Simulation summary

According to DFT (r2SCAN), PaB12 (Fm-3m) has a magnetization M of 0.00 μB per atom. At the hybrid DFT (HSE06) level, strontium tellurite (SrTeO3) (Pbcn) shows a V/N of 19.6 Å³/atom. Measurements on SrTeO3 (C2) find a volume of 17.89 Å³/atom (295 K, diffraction). At the DFT (r2SCAN) level, Al3CuPd (Cmcm) (spin-orbit: if heavy) shows a r2SCAN square-wire resistivity ρ (w = 8 nm, T = 300 K, any SOC correction included) of 22.2 micro-ohm cm. At the HSEsol, of the electrons alone, at long wavelengths level, Ba3SiO (P63/m) shows a refractive index n of 3.391 and a birefringence magnitude of 0.498. At the DFT (r2SCAN) level, Al4O9B2 (Cmc21) (temperature: 300) shows a c-axis lattice thermal conductivity at 300 K from the Boltzmann transport equation with r2SCAN of 10.30 W m-1 K-1. At the DFT (r2SCAN) level, TaZr3O3NS4 (P21) shows a V/N of 15.3 Å³/atom. At the r2SCAN+U level, CuTl3O2 (P41212) shows a formation energy of -0.63 eV per atom. According to DFT (r2SCAN), Na3HTe (Pnma) has a lattice thermal conductivity κ_a at 300 K from r2SCAN BTE calculations of 0.61 W m-1 K-1, a BTE-calculated b-direction phonon thermal conductivity κ_ph at 300 K in r2SCAN of 1.04 W m-1 K-1, a c-axis lattice thermal conductivity at 300 K from the Boltzmann transport equation with r2SCAN of 0.56 W m-1 K-1, a Λ at κ_cum/κ_L = 0.5 (r2SCAN phonon BTE, 300 K) of 8.1 nm, an average LTC at 300 K excluding isotope scattering, from r2SCAN Boltzmann transport calculations of 0.74 W m-1 K-1 and a four-phonon scattering fraction for heat-carrying modes at 300 K from the Boltzmann transport equation with r2SCAN of 12.0 %. At the DFT (r2SCAN) level, Ta4Cu2O11 (Ama2) shows a V/N of 12.4 Å³/atom. According to r2SCAN+U, RhCrFeO4 (Imma) has a magnetization M of 0.14 μB per atom. According to Meep, on r2SCAN with the gap of HSE06, ScFe3O6 (Ia-3) (gap: HSE06, wavelength: 193, period: 100, width: 30, height: 150) has a wire-grid ER (193 nm) of 40.2 dB and a wire grid polariser transmission at 193 nm of 28 %. At the DFT (r2SCAN) level, a (1 0 2)-oriented surface of Al2ZnGeN4 (I-42m) shows a specific surface energy of 2.30 J/m2. At the AMSET without the carriers' screening of phonons (r2SCAN's bands fitted to HSE06's, with spin-orbit coupling) level, Te3S (P3121) (temperature: 300, bands: hse06, carriers: electrons, doping: 19) shows an AMSET thermopower at n = 10¹⁹ cm⁻³ and T = 300 K of -305 uV/K, a maximum n-type power factor at 300 K (AMSET) of 17.8 μW/(cm K²), an n-type PF_max at 300 K (AMSET, best axis) of 19.3 μW/(cm K²), an AMSET n-type PF_best/PF_worst at 300 K and the optimal doping for the best axis of 1.1 and a zT_max (n-type, 300 K, assumed κ_lat) of 0.38. According to DFT (r2SCAN), GaCsSb4 (Pnma) has a bulk modulus B_0 of 24 GPa. According to hybrid DFT (HSE06), Ga3InSb4 (P-43m) has a theoretical E_g (direct) of 0.44 eV. In the lab, Ga0.75In0.25Sb (alloy, F-43m) shows a band gap of 0.5 eV (polycrystal, 300 K, electrical and optical). At the DFT (r2SCAN) level, Zn2HgK2GeTe6 (C2/c) shows a V/N of 34.8 Å³/atom. At the DFT (PBEsol) level, Ac2MgCd3Al4 (C222) shows a magnetization M of 0.00 μB per atom. At the DFT (r2SCAN) level, ZnCu2SiTeSe3 (Cm) shows a magnetization M of 0.00 μB per atom. At the DFT (r2SCAN) level, GaLaGeO5 (Pbam) shows a density of 6.28 g/cm3, an energy above the lowest-energy combination of other phases of 21 meV/atom and an E_coh of 5.67 eV per atom. At the DFT (r2SCAN) level, a (0 4 1)-oriented surface of Nb6Ta2B (Cmcm) shows a specific surface energy of 2.65 J/m2. According to DFT (r2SCAN), AlTiOs2 (P4/mmm) has a V/N of 14.0 Å³/atom. According to Boltzmann equation in r2SCAN+rVV10, GaHg2AgTe4 (Pmn21) has a wave-like tunneling fraction of the lattice thermal conductivity at 300 K from the Boltzmann transport equation with r2SCAN of 21.23 %, a ratio of largest to smallest principal lattice thermal conductivity at 300 K from the phonon Boltzmann equation at the r²SCAN level of 1.39, a lattice contribution to the thermal conductivity along the least conducting axis at 300 K, calculated by solving the BTE with the r²SCAN functional of 0.37 W m-1 K-1, an average relative linewidth ⟨Γ/ω⟩ at 300 K from the r2SCAN phonon Boltzmann equation of 6.82 % and an average lattice thermal conductivity at 300 K (r2SCAN+rVV10) of 0.46 W m-1 K-1. At the DFT (r2SCAN) level, a (21-30)-oriented surface of ReW2C3 (P-62c) shows a specific surface energy of 3.78 J/m2. According to DFT (r2SCAN), Be2ZnS3 (Imm2) has a theoretical bandgap energy of 3.42 eV.